Computed values

C12H4I4O2S4 (P-1), at p = 3 GPa
functional: r²SCAN+D3(BJ)
lattice parameter a: 6.591 angstrom
b: 7.049 angstrom
unit-cell parameter c: 9.440 angstrom
volumetric mass density: 3.548 g/cm^3
average nearest-neighbour interatomic distance: 1.423 angstrom
d_min(H–first shell): 1.077 angstrom
lab value: C12H4I4O2S4 (P-1): a = 7.1, b = 7.729, c = 9.751 Å (single crystal, 300 K, synchrotron single-crystal X-ray diffraction, on the paper's own axes)